Computed values

We ran PBE+D3(BJ)+SOC on S (sulfur) (space group P3₁21) (remark: without LO-TO splitting) and found that its highest zone-center phonon is 440 cm-1. In experiments on S (Fddd), the highest zone-centre phonon is 477 cm⁻¹ (the highest of the modes with A_g symmetry, below 20 K, by vibrational spectroscopy).
When Al₃PAs₂ (space group P3m1) is calculated with GFN1-xTB (tight binding) (remark: without LO-TO splitting), the highest zone-center phonon is 408 cm-1.
When KH2PO3Te (space group Cm) is calculated with PBEsol (remark: without LO-TO splitting), the highest zone-center phonon is 2276 cm-1.
We ran PET-OMat-S (machine-learned potential) on Co₃Ni₄Cu (space group P4mm) (remark: without LO-TO splitting) and found that its highest zone-center phonon is 279 cm-1.